When rhombohedral Cs1 Eu1 S2 (11-20) (space group R-3m) (8.3 Å film) is calculated with DFT-PBEsol, the total magnetic moment per atom is 1.5 Bohr magnetons per atom.
We ran WC on ZrFeOs2B2 (space group Cmmm) and found that its total magnetic moment per atom is 0.2 Bohr magnetons per atom.
When a (11-20) film of Ag1 In1 Ti1 (about 9 Å thick, with Mg for the outermost Ag) is calculated with HSE12s, the total magnetic moment per atom is 0.6 Bohr magnetons per atom.
We ran AM05 on the (100) surface of B19 TiAu (space group Pmma) (18.4 Å film) and found that its total magnetic moment per atom is 0.4 Bohr magnetons per atom.
When the (001) surface of CoCr2Se4 (space group C2/m) (10.9 Å film) is calculated with DFT-HSE06 (remark: doubtful: the cells may differ in a second way, such as a distortion that only some of them made, so their differences needn't come from the stated change), the total magnetic moment per atom is 1.0 Bohr magnetons per atom.
We ran HISS on rhombohedral Co1 Cu2 Ni1 (11-20) (space group R3m) (6.2 Å film) and found that its total magnetic moment per atom is 0.7 Bohr magnetons per atom.
We ran DFT-PBEsol on tetragonal Ca1 Co1 Ge2 Ni1 (100) (space group I-4m2) (5.9 Å film) and found that its total magnetic moment per atom is 0.0 Bohr magnetons per atom.
When cubic Al1 Ni1 Pd1 Rh1 (110) (space group F-43m) (4.2 Å film) is calculated with DFT-PBEsol, the total magnetic moment per atom is 0.2 Bohr magnetons per atom.
We ran HSE06+D3 on a sheet of 1T-vanadium(II) bromide (4 layers) (remark: not the ground state) and found that its total magnetic moment per atom is 1.0 Bohr magnetons per atom.
We ran BEEF-vdW on rhombohedral Ca2 I6 Mn1 (space group R-3) and found that its total magnetic moment per atom is 0.6 Bohr magnetons per atom.
We ran DFT-r2SCAN on orthorhombic Ag2 Co7 Cu1 (space group Amm2) and found that its total magnetic moment per atom is 1.3 Bohr magnetons per atom.
When the (101) surface of EuFe2Si2 (space group I4/mmm) (10.9 Å film) is calculated with DFT-PBEsol, the total magnetic moment per atom is 1.7 Bohr magnetons per atom.
We ran DFT-r2SCAN on MnPt5As (space group P4/mmm) and found that its total magnetic moment per atom is 0.7 Bohr magnetons per atom. In the lab, MnPt5As (P4/mmm) shows a saturation moment per atom of 0.5059 μB (tetragonal MgPt5As-type, powder, 1.8 K, field-dependent magnetisation).
When the (11-20) surface of RbAmO2F2 (space group R-3m) (6.3 Å film) is calculated with LDA+U, the total magnetic moment per atom is 0.7 Bohr magnetons per atom.
We ran DFT-r2SCAN on a (10-11) film of Pt1 Rh1 (about 9 Å thick ({533} on the underlying cubic axes), with Ni for the outermost Pt) and found that its total magnetic moment per atom is 0.5 Bohr magnetons per atom.
We ran DFT-r2SCAN on a (11-20) film of Fe1 O2 Pt1 (about 8 Å thick (on the ordered crystal's own axes), with Cr for the outermost Fe) and found that its total magnetic moment per atom is 0.7 Bohr magnetons per atom.
We ran DFT-r2SCAN on orthorhombic Co1 Pt1 W1 (010) (space group Imm2) (9.2 Å film) and found that its total magnetic moment per atom is 0.4 Bohr magnetons per atom.
We ran HISS on tetragonal Ni6 Rh1 W1 (space group I4/mmm) and found that its total magnetic moment per atom is 0.6 Bohr magnetons per atom.
When orthorhombic Al1 Ga2 Mn3 (space group Cmmm) is calculated with HISS, the total magnetic moment per atom is 1.8 Bohr magnetons per atom.
When monoclinic Co2 Ni2 Ru3 (010) (space group Cm) (6.4 Å film) is calculated with DFT-r2SCAN, the total magnetic moment per atom is 0.9 Bohr magnetons per atom.
We ran DFT (LDA) on orthorhombic Fe1 Ge3 Mn2 (space group Cmmm) and found that its total magnetic moment per atom is 0.9 Bohr magnetons per atom.
When the (100) surface of WCo2Pt (space group I-4m2) (9.1 Å film) is calculated with DFT-HSE06, the total magnetic moment per atom is 0.9 Bohr magnetons per atom.
We ran DFT-PBEsol on orthorhombic Fe3 Ni2 Pt1 (space group Cmmm) and found that its total magnetic moment per atom is 1.6 Bohr magnetons per atom.
We ran DFT-PBEsol on MoGaO4 (space group I41/a) and found that its total magnetic moment per atom is 0.2 Bohr magnetons per atom.
When tetragonal dicobalt germanide (001) (space group P4/nmm) (11.7 Å film) is calculated with DFT-HSE06, the total magnetic moment per atom is 1.2 Bohr magnetons per atom.
When cubic Cl6 Cr1 La1 (space group Fm-3m) is calculated with DFT-PBEsol, the total magnetic moment per atom is 0.4 Bohr magnetons per atom.
We ran HISS on rhombohedral Au2 Co3 Ta2 (0001) (space group R-3m) (6.6 Å film) and found that its total magnetic moment per atom is 0.8 Bohr magnetons per atom.
We ran DFT-HSE06 on the (0001) surface of AmCl3 (space group P63/m) (4.1 Å film) and found that its total magnetic moment per atom is 1.5 Bohr magnetons per atom.
We ran optB86b-vdW on tetragonal Fe1 Nb1 Ni2 (space group I4/mmm) and found that its total magnetic moment per atom is 0.4 Bohr magnetons per atom.
When a sheet of monoclinic Cl4 Na1 O1 Os1 (space group C2/m) (2 layers) is calculated with rev-vdW-DF2 (remark: doubtful), the total magnetic moment per atom is 0.0 Bohr magnetons per atom.
We ran DFT-r2SCAN on the (100) surface of ZrMn2B2 (space group I4/mmm) (11.8 Å film) and found that its total magnetic moment per atom is 0.8 Bohr magnetons per atom.
When the (100) surface of FeIr2Rh (space group I4/mmm) (5.7 Å film) is calculated with DFT (LDA), the total magnetic moment per atom is 0.8 Bohr magnetons per atom.